Crystal, Space group, System, expt., Theory, Remark, Result
Al3AsS3, "Cm, No. 8", -, -, HSE06 hybrid DFT, -, theoretical direct band gap 2.381 eV; median of the energy distribution of optical transitions 7.035 eV
NbW4S9Te, R3m, -, -, PET-OMat-S (machine-learned potential), doubtful: it includes the strain energy of another functional's geometry, formation energy from the elements -0.74 eV atom⁻¹
TaN, P-62m, -, -, DFT-LDA, -, density of states within about 0.2 eV of the Fermi energy 0.103 states/eV per atom
SnSe (tin(II) selenide), "I4/mmm, No. 139", -, SnSe (Fm-3m): volume 27.27 Å³/atom (diffraction), DFT (PBEsol), -, V/N 27.8 Å³/atom
TaCo2Cu, "Fm-3m, No. 225", -, -, HSE06 hybrid DFT, -, theoretical VBM–CBM gap 0.00 eV
Rh4Cu3Ag2, "Imm2, No. 44", -, -, r2SCAN meta-GGA, -, density of states within about 0.2 eV of the Fermi energy 1.141 states/eV per atom
Pb5Ge6C, "Pm, No. 6", -, -, PET-OMAD-S (machine-learned potential), doubtful: it relaxed to a cell whose proportions differ from the given one's by over 8%, V/N 24.7 Å³/atom
Mn7Ni, Pmmm, -, -, PBEsol+DMFT, -, largest long-lived d-shell local moment in the paramagnetic state 0.822 Bohr magnetons; largest instantaneous d-electron local moment 2.212 Bohr magnetons; quasi-particle mass in units of the bare band mass 1.885
ordered In0.625Ga0.375N, "C222, No. 21", -, -, HSE06 hybrid DFT, -, photon energy at which the absorption coefficient reaches 10 μm⁻¹ 3.657 eV; reflectivity R(λ = 589 nm) 23.87 %; RI at 589 nm 2.910; absorption index k at 589 nm 0.030; RI at 193 nm 2.913; absorption index k at 193 nm 2.140
Ru2CoPt4Cu, "P4/mmm, No. 123", -0.5% equibiaxial strain in (001), -, r2SCAN meta-GGA, -, density of states within about 0.2 eV of the Fermi energy 0.900 states/eV per atom; spin polarisation near the Fermi level -18.93 %; highest spin moment of any atom 2.267 Bohr magnetons
ordered Sn0.5Si1.5GeC, "Cm, No. 8", pressurized to 1.5 GPa, -, r2SCAN meta-GGA, -, V/N 15.8 Å³/atom
ZrGaSn2, "I4/mmm, No. 139", -, -, PET-OMAD-S (machine-learned potential), -, bulk modulus 87 GPa
Pt3Co2, "Cmmm, No. 65", -, -, DFT (PBEsol), -, net spin moment 1.00 μB per atom
Zn2Cd3Hg3Se2Te6, P1, -, -, MACE-MPA-0 (machine-learned potential), -, lowest Γ-point phonon frequency excluding acoustic modes (imaginary reported as negative) 20.74 cm⁻¹
ZnRh7, "Fm-3m, No. 225", -, -, r2SCAN meta-GGA, -, formation energy from the elements -0.09 eV atom⁻¹
HfCr4Al3, "P4/mmm, No. 123", -, -, HSE06 hybrid DFT, doubtful: it relaxed to a cell whose proportions differ from the given one's by over 8%, bulk modulus 85 GPa
C10H2I2O2S2, "P2_1/c, No. 14", pressurized to 4.5 GPa, -, r2SCAN+D3(BJ), -, reciprocal of the direction-averaged inverse hole effective mass 1.514 mₑ
CaCu2Se2, "P-3m1, No. 164", -, -, SCAN, -, m_e* 0.14 mₑ
HfTa2Te6, "C2/m, No. 12", pressurized to 3 GPa, -, r2SCAN+D3(BJ), -, theoretical VBM–CBM gap 0.00 eV
TiTa2Mo, "P4/mmm, No. 123", -, -, PET-MAD-S 1.6 (machine-learned potential), -, ΔE vs. Fm-3m order -7.362 meV per atom
FePt2Ni, "P4/mmm, No. 123", -0.75% equibiaxial strain in (001), -, rMS-RPBEl, -, density of states within about 0.2 eV of the Fermi energy 0.650 states/eV per atom; average band velocity magnitude at E_F 4.190 10⁵ m/s; spin polarisation near the Fermi level -54.79 %; highest spin moment of any atom 3.340 Bohr magnetons; strain energy per atom 1.719 meV per atom; average in-plane stress (σ_xx + σ_yy)/2 (tensile > 0) -2.656 GPa
Sc2HfNiCu2Al3, Amm2, +2.4% biaxial strain in the (001) plane, -, r2SCAN meta-GGA, -, density of states within about 0.2 eV of the Fermi energy 0.598 states/eV per atom; strain energy per atom 10.93 meV per atom; average in-plane stress (σ_xx + σ_yy)/2 (tensile > 0) 4.343 GPa
HgBrI, Cmc21, at 2 GPa, -, HSE06+D3, -, photon energy at which the absorption coefficient reaches 10 μm⁻¹ 3.630 eV; reflectivity R(λ = 589 nm) 16.07 %; RI at 589 nm 2.338; absorption index k at 589 nm 0.000; RI at 193 nm 2.301; absorption index k at 193 nm 1.692
Ba2BiTaO6, "C2/m, No. 12", uniaxially strained by +0.75% along [001], -, G0W0+BSE, -, median of the energy distribution of optical transitions 6.513 eV
IrCo2PtSi4, "Pmmm, No. 47", -, -, r2SCAN meta-GGA, -, density of states within about 0.2 eV of the Fermi energy 0.362 states/eV per atom; spin polarisation near the Fermi level 7.04 %; highest spin moment of any atom 0.832 Bohr magnetons
SrIn2O4 (strontium indate), "C2/m, No. 12", -, -, DFT-LDA, doubtful: it includes the strain energy of another functional's geometry, formation energy from the elements -2.18 eV atom⁻¹
AgNi2VS4, "P-42m, No. 111", -1% equibiaxial strain in (001), -, v2-sregTM, "doubtful: the average over energy may be far from the value at the Fermi level itself, and can even change the other way", density of states within about 0.2 eV of the Fermi energy 0.610 states/eV per atom
TiW2TaCo8, "P3m1, No. 156", -, -, DFT (PBEsol), -, theoretical VBM–CBM gap 0.00 eV
Zr2NiSbP, "P6_3/mmc, No. 194", -, -, PBEsol+DMFT, -, largest long-lived d-shell local moment in the paramagnetic state 0.036 Bohr magnetons; largest instantaneous d-electron local moment 0.985 Bohr magnetons; quasi-particle mass in units of the bare band mass 1.035
cubic lead zirconium oxide, "Pm-3m, No. 221", -, -, SCAN+rVV10, -, median of the energy distribution of optical transitions 6.181 eV
Na4UO5, "I4/m, No. 87", -, -, r2SCAN meta-GGA, without LO-TO splitting, highest optical phonon frequency at Γ 676 cm⁻¹
UPSe, "P4/nmm, No. 129", -, "UPSe (I4/mmm): saturation moment per atom 0.3433 μB (5 K, spontaneous moment from easy-axis magnetisation)", DFT-LDA, -, net spin moment 0.64 μB per atom